First-principles data

LDA (VWN) gives ordered AlP<sub>0.5</sub>Sb<sub>0.5</sub> (R3m) a computed E<sub>g</sub> of 0.31 eV.

r2SCAN+rVV10 gives B3 Ga1 N4 (Imm2) (pressurized to 3 GPa) a computed E<sub>g</sub> of 1.52 eV.

DFT (PBEsol) gives tantalum molybdenum carbide (Ta<sub>3</sub>Mo<sub>3</sub>C<sub>4</sub>) (P3m1) a computed E<sub>g</sub> of 0.00 eV.

DFT (r2SCAN) gives ScLuO3 (R3c) a computed E<sub>g</sub> of 5.00 eV.

hybrid DFT (HSE06) gives molybdenum vanadium oxide (MoV<sub>3</sub>O<sub>8</sub>) (C2/m) ((001)-plane biaxial strain: +1.5%) a computed E<sub>g</sub> of 0.00 eV.

B3PW91 predicts that copper aluminum gallium oxide (Cu<sub>2</sub>AlGaO<sub>4</sub>) (P-3m1) has a computed E<sub>g</sub> of 2.86 eV. Experiment gives CuAl0.5Ga0.5O2 (alloy, R-3m) a band gap of 2.84 eV (optical absorption).

hybrid DFT (HSE06) predicts that Cl1 Cs1 I2 Sn1 (Pmmm) has a computed E<sub>g</sub> of 2.22 eV.

DFT (PBE) predicts that Ga3 In1 P6 Sb2 (P-4m2) has a computed E<sub>g</sub> of 0.00 eV.

DFT (PBEsol) gives ordered Cd<sub>0.5</sub>Hg<sub>0.5</sub>Se (P-4m2) (pressurized to 1 GPa) a computed E<sub>g</sub> of 0.00 eV.

hybrid DFT (HSE06) gives tungsten phosphide (WP) (I4<sub>1</sub>md) a computed E<sub>g</sub> of 0.00 eV. When WP (B31, Pnma) is measured, the band gap is 0 eV (a metal, no gap).

HSEsol predicts that YAlO3 (R32) has a computed E<sub>g</sub> of 5.70 eV.

DFT (r2SCAN) predicts that the Ti-Ta-Al compound TiTaAl<sub>2</sub> (Pmmm) has a computed E<sub>g</sub> of 0.00 eV.

HSE06@PBE predicts that GeSiO4 (C2) (+1.5% uniaxial strain along [100]) has a computed E<sub>g</sub> of 6.16 eV.

GW (G0W0@PBE) gives silver chloride (AgCl) (F-43m) (+2% uniaxial deformation along [110]) a computed E<sub>g</sub> of 2.79 eV. As measured, unstrained AgCl (Fm-3m) has a band gap of 3.2 eV (298 K).

PW91 gives B2 TiZn (Pm-3m) (started as Pmma) a computed E<sub>g</sub> of 0.00 eV.

DFT (PBEsol) predicts that Li2SrSnS4 (I-42m) (+2.4% uniaxial strain along [100], other dimensions held) has a computed E<sub>g</sub> of 2.35 eV. Experiment gives unstrained Li2SrSnS4 (I-42m) a band gap of 3.1 eV (powder, optical absorption edge).

DFT (PBE) gives a two-dimensional (2D) nanosheet of Nb1 S1 Se1 (in-plane uniaxial ε = +3%, ⊥ shortest lattice translation) a computed E<sub>g</sub> of 0.00 eV.

DFT (LDA) gives strontium titanium oxide (SrTiO<sub>3</sub>) (R3m) a computed E<sub>g</sub> of 1.90 eV. In the lab, SrTiO3 (Pm-3m) shows a band gap of 3.2 eV (bulk).

DFT (r2SCAN) predicts that tetragonal CsReO<sub>4</sub> (I4<sub>1</sub>/amd) has a computed E<sub>g</sub> of 4.49 eV.

DFT (PBEsol) gives niobium titanium oxide (Nb<sub>3</sub>TiO<sub>8</sub>) (P2/m) (-1.5% uniaxial deformation along [001]) a computed E<sub>g</sub> of 0.00 eV.

DFT (r2SCAN) predicts that Ag1 La1 O1 S1 (P3m1) has a computed E<sub>g</sub> of 0.32 eV.

mBJ gives Hf1 O6 Pb1 Sr1 Ti1 (Pmmm) (at the lattice parameters of BaSrHfTiO<sub>6</sub>) a computed E<sub>g</sub> of 3.01 eV.

GW (G0W0@PBEsol) predicts that Ga4 S2 Se1 Te1 (P3m1) has a computed E<sub>g</sub> of 0.99 eV.

DFT (LDA) predicts that B5 Ga1 N3 P3 (Amm2) has a computed E<sub>g</sub> of 0.40 eV.

GFN1-xTB (tight binding) gives ordered Sn<sub>0.125</sub>Ge<sub>0.875</sub> (P3m1) a computed E<sub>g</sub> of 0.00 eV. Experiment gives Sn0.125Ge0.875 (alloy, Fd-3m) a band gap of 0.44 eV (film, 295 K, micro-photoluminescence peak of the direct band-edge emission).

HSE06@PBE gives Al2 As3 Ga1 In3 P3 (Cm) (-3% uniaxial deformation along [001]) a computed E<sub>g</sub> of 1.75 eV.

HSE06@PBE gives C1 O2 (C2) ((001)-plane biaxial strain: -4.5%) a computed E<sub>g</sub> of 10.05 eV.

HSE06@PBE gives magnesium beryllium zinc sulfide (Mg<sub>3</sub>Be<sub>3</sub>Zn<sub>2</sub>S<sub>8</sub>) (C2/m) a computed E<sub>g</sub> of 2.08 eV.

DFT (PBEsol) predicts that Sr2PbTiO6 (P4mm) has a computed E<sub>g</sub> of 0.60 eV.

HSEsol predicts that cadmium scandium telluride (CdSc<sub>2</sub>Te<sub>4</sub>) (I-4) (-4.5% uniaxial deformation along [001]) has a computed E<sub>g</sub> of 2.22 eV.

hybrid DFT (HSE06) predicts that I1 K2 Mn1 P1 (Ima2) (AFM, alternating (110) planes) has a computed E<sub>g</sub> of 1.90 eV.

DFT (PBE) gives As1 La2 O8 Ta1 (Cm) ((001)-plane biaxial strain: -3%) a computed E<sub>g</sub> of 2.58 eV.